Compound; Symmetry; System; lab value; Functional; Result
Sr2Ca2As2O; Cmm2; -2% biaxial strain in the (100) plane; -; r2SCAN; "lattice constant a 6.718 Å; lattice constant b 15.59 Å; lattice constant c 6.548 Å; density 4.080 g/cm³; mean distance to the nearest neighbour 2.614 Å; shortest distance from Sr to its first shell of neighbours 2.411 Å"
B19 WIr; Pmma, orthorhombic; -; a = 4.452, b = 2.76, c = 4.811 Å (diffraction, on the paper's own axes); PBEsol; "lattice constant a 4.440 Å; lattice constant b 2.761 Å; lattice constant c 4.811 Å; density 21.17 g/cm³; mean distance to the nearest neighbour 2.714 Å"
Co₂IrNiAs₂; P-62m, hexagonal; biaxial ε∥ = +2%, (0001) plane; -; PBE; "lattice constant a 6.553 Å; lattice constant c 6.368 Å; density 10.91 g/cm³; mean distance to the nearest neighbour 2.396 Å; shortest distance from Co to its first shell of neighbours 2.449 Å; longest distance from Co to its first shell of neighbours 2.910 Å"
Ni₁₁Ge₂Se₄; P4mm, tetragonal; biaxial ε∥ = +1.2%, (001) plane; -; rev-vdW-DF2; "lattice constant a 3.645 Å; lattice constant c 17.94 Å; density 7.712 g/cm³; mean distance to the nearest neighbour 2.389 Å; shortest distance from Ni to its first shell of neighbours 2.288 Å; longest distance from Ni to its first shell of neighbours 2.619 Å"
Li4InVO6; Cm; -1% biaxial strain in the (001) plane; -; PBEsol; "lattice constant a 5.537 Å; lattice constant b 9.835 Å; lattice constant c 5.024 Å; density 3.514 g/cm³; mean distance to the nearest neighbour 1.803 Å; shortest distance from O to its first shell of neighbours 1.695 Å"
face-centered cubic gold; -; under an applied pressure of 2 GPa; "Au (face-centered cubic, Fm-3m) at ambient pressure: a = 4.07 Å (293 K, printed as angstrom, possibly old kX scale); Au (native gold, Fm-3m) at ambient pressure: density 19.3 g/cm³"; PBEsol; "lattice constant a 4.066 Å; density 19.47 g/cm³; mean distance to the nearest neighbour 2.875 Å; shortest distance from Au to its first shell of neighbours 2.875 Å; longest distance from Au to its first shell of neighbours 2.875 Å; change in volume -1.105 %"
Ta₃CN₂; Amm2, orthorhombic; +2.4% uniaxial strain parallel to [100]; -; PBEsol; "lattice constant a 2.982 Å; lattice constant b 9.115 Å; lattice constant c 5.143 Å; density 13.85 g/cm³; mean distance to the nearest neighbour 2.089 Å; shortest distance from Ta to its first shell of neighbours 2.032 Å"
TaW₅Mo₂; Pm, monoclinic; biaxial ε∥ = -1%, (010) plane; -; PBEsol; "lattice constant a 2.715 Å; lattice constant b 4.506 Å; lattice constant c 10.26 Å; density 17.16 g/cm³; mean distance to the nearest neighbour 2.689 Å; shortest distance from W to its first shell of neighbours 2.679 Å"
KLaSn2O6; P4/mmm; at 2.5 GPa; -; PBE; "lattice constant a 4.071 Å; lattice constant c 8.217 Å; density 6.237 g/cm³; mean distance to the nearest neighbour 2.197 Å; shortest distance from O to its first shell of neighbours 2.020 Å; longest distance from O to its first shell of neighbours 2.089 Å"
Cd₂SnGeO₆; R3, rhombohedral; biaxial ε∥ = -0.5%, (0001) plane; -; PBE; "lattice constant a 5.456 Å; lattice constant c 13.75 Å; density 7.199 g/cm³; mean distance to the nearest neighbour 2.009 Å; shortest distance from Ge to its first shell of neighbours 1.920 Å; longest distance from Ge to its first shell of neighbours 1.965 Å"
HfCo₂Si; P4/mmm, tetragonal; +0.5% uniaxial strain parallel to [110]; -; PBEsol; "lattice constant a 2.781 Å; lattice constant c 6.460 Å; density 10.79 g/cm³; mean distance to the nearest neighbour 2.455 Å; shortest distance from Hf to its first shell of neighbours 2.740 Å; longest distance from Hf to its first shell of neighbours 2.781 Å"
SnPb₂SeTe₂; P-3m1, trigonal; -1.2% uniaxial strain parallel to [11-20]; -; r2SCAN; "lattice constant a 4.496 Å; lattice constant c 11.06 Å; density 7.492 g/cm³; mean distance to the nearest neighbour 3.137 Å; shortest distance from Pb to its first shell of neighbours 3.101 Å; longest distance from Pb to its first shell of neighbours 3.253 Å"
In2MnFeO6; P-6m2; -; -; PBEsol; "lattice constant a 3.350 Å; lattice constant c 12.03 Å; density 6.201 g/cm³; mean distance to the nearest neighbour 1.992 Å; shortest distance from Mn to its first shell of neighbours 1.897 Å; longest distance from Mn to its first shell of neighbours 1.934 Å"
CdHgAsI; R3m, rhombohedral; biaxial ε∥ = +2.25%, (11-20) plane; -; PBE; "lattice constant a 4.651 Å; lattice constant c 23.76 Å; density 5.880 g/cm³; mean distance to the nearest neighbour 2.709 Å; shortest distance from I to its first shell of neighbours 3.057 Å; strain normal to the (11-20) plane -1.737 %"
CsRbGe₂Cl₆; Pm, monoclinic; -0.8% uniaxial strain parallel to [100]; -; PBEsol; "lattice constant a 5.783 Å; lattice constant b 7.040 Å; lattice constant c 7.968 Å; density 3.074 g/cm³; mean distance to the nearest neighbour 2.541 Å; shortest distance from Ge to its first shell of neighbours 2.328 Å"
KMnBO3; P63/mmc; -; -; PBE+U; "lattice constant a 5.378 Å; lattice constant c 5.896 Å"
WRuIr₂O₈; Cmmm, orthorhombic; biaxial ε∥ = -1%, (100) plane; -; PBE; "lattice constant a 6.538 Å; lattice constant b 6.575 Å; lattice constant c 6.127 Å; density 10.05 g/cm³; mean distance to the nearest neighbour 1.958 Å; shortest distance from Ir to its first shell of neighbours 1.991 Å"
NaMn₃Fe₄O₁₂; Im-3, cubic; -; -; PBE+U; lattice constant a 7.475 Å
Ba₆Ti₅MnO₁₈; P3m1, trigonal; -; -; PBE+U; "lattice constant a 5.760 Å; lattice constant c 14.13 Å"
WTiSi2; Pmc21; -1.5% uniaxial strain along [010]; -; r2SCAN; "lattice constant a 3.930 Å; lattice constant b 4.757 Å; lattice constant c 6.079 Å; density 8.411 g/cm³; mean distance to the nearest neighbour 2.468 Å; shortest distance from W to its first shell of neighbours 2.489 Å"
Na₈Fe₅O₁₀; Cm, monoclinic; -; -; PBE+U; "lattice constant a 8.443 Å; lattice constant b 14.37 Å; lattice constant c 5.821 Å; β of the conventional cell 111.4 °"
MoReS₃Se; Pm, monoclinic; biaxial ε∥ = +1%, (001) plane; -; PBE+D3(BJ); "lattice constant a 5.542 Å; lattice constant b 3.167 Å; lattice constant c 12.23 Å; density 7.079 g/cm³; mean distance to the nearest neighbour 2.410 Å; shortest distance from S to its first shell of neighbours 2.367 Å"
GaZnInO₄; R3m, rhombohedral; under an applied pressure of 7.5 GPa; GaZnInO4 (R-3m): density 6.1 g/cm³ (single crystal, epitaxial film, X-ray reflectivity); PBEsol; "lattice constant a 3.272 Å; lattice constant c 25.39 Å; density 6.642 g/cm³; mean distance to the nearest neighbour 1.955 Å; mean distance from the Zn site to its 4 nearest neighbours 1.957 Å"
SrTi2PbO6; P4/mmm; at 2 GPa; -; r2SCAN; "lattice constant a 3.912 Å; density 6.743 g/cm³; mean distance to the nearest neighbour 2.114 Å; mean distance from the Ti site to its 6 nearest neighbours 1.957 Å"
InGaAl₂As₃Sb; P2₁, monoclinic; under an applied pressure of 4.5 GPa; -; PBEsol; "lattice constant a 5.769 Å; lattice constant b 5.758 Å; lattice constant c 11.53 Å; density 5.075 g/cm³; mean distance to the nearest neighbour 2.452 Å; shortest distance from Al to its first shell of neighbours 2.404 Å"
GaB5N3P3; P3m1; at 4.5 GPa; -; r2SCAN+rVV10; "lattice constant a 2.761 Å; lattice constant c 17.24 Å; density 3.776 g/cm³; mean distance to the nearest neighbour 1.733 Å"
Si5C3; Pm; -1% uniaxial strain along [100]; -; r2SCAN; "lattice constant a 5.677 Å; lattice constant b 3.183 Å; lattice constant c 5.888 Å; density 2.901 g/cm³; mean distance to the nearest neighbour 1.840 Å; shortest distance from Si to its first shell of neighbours 1.844 Å"
Cd4HfSnO8; P2/m; +1% biaxial strain in the (010) plane; -; PBE; "lattice constant a 5.667 Å; lattice constant b 3.220 Å; lattice constant c 10.40 Å; density 7.659 g/cm³; mean distance to the nearest neighbour 2.161 Å; shortest distance from Cd to its first shell of neighbours 2.272 Å"
NaMgAs; P4/nmm; -0.75% uniaxial strain along [001]; unstrained NaMgAs (P4/nmm): a = 4.417, c = 7.13 Å (diffraction); PBE; "lattice constant a 4.427 Å; lattice constant c 7.121 Å; density 2.908 g/cm³; mean distance to the nearest neighbour 2.790 Å; shortest distance from Na to its first shell of neighbours 2.968 Å; longest distance from Na to its first shell of neighbours 3.668 Å"
L21 AuAgZn₂; -; -; a = 6.294 Å (L2_1 Cu2MnAl type, slow cooled to room temperature); PBEsol; "lattice constant a 6.240 Å; density 11.91 g/cm³; mean distance to the nearest neighbour 2.702 Å; shortest distance from Au to its first shell of neighbours 2.702 Å; longest distance from Au to its first shell of neighbours 2.702 Å"
cubic lithium bismuthide; -; -; a = 6.706 Å (powder X-ray diffraction), density 5.03 g/cm³ (cubic, X-ray); PBEsol; "lattice constant a 6.672 Å; density 5.138 g/cm³; mean distance to the nearest neighbour 2.889 Å"
Co₄GaGe₃; Pmc2₁, orthorhombic; under an applied pressure of 1.5 GPa; -; PBE; "lattice constant a 3.787 Å; lattice constant b 11.20 Å; lattice constant c 4.964 Å; density 8.254 g/cm³; mean distance to the nearest neighbour 2.388 Å; shortest distance from Ga to its first shell of neighbours 2.401 Å"